DFT results

crystal; space group; experiment; theory; average volume per atom [Å³/atom]
Co2GeP; P21/c; -; r2SCAN; 11.9
CoC4N6; Pnnm; volume = 14.16 Å³/atom (123 K, diffraction); r2SCAN; 14.3
Au8Ge3Bi3; C2/m; -; r2SCAN; 21.7
CrZrSe3; R-3; -; r2SCAN; 22.6